First-principles data

## orthorhombic LiCuVO4
PBE0 results
static k value: 14.1
measured: static permittivity = 7.4 (single crystal, along a, 2 K, linear background of quasi-static polarisation loops)